{"formula": "C14 ZrAl2", "sg": "P63/mmc", "xc": "r²SCAN", "E_form [eV atom⁻¹]": -0.61, "observed": "formation enthalpy = -168.9 kJ/mol (C14 Laves, MgZn2 type (hP12), 298 K, solution calorimetry in liquid Al)"}
{"formula": "MgS2O7", "sg": "P-1", "xc": "r²SCAN", "total magnetic moment per atom [μB per atom]": 0.00}
{"formula": "NdAsTe", "sg": "Pnma", "xc": "r²SCAN+rVV10", "E_form [eV atom⁻¹]": -1.45}
{"formula": "Ti2CaO5", "sg": "Pmmn", "xc": "r²SCAN", "shear modulus [GPa]": 47, "Young's modulus E [GPa]": 117}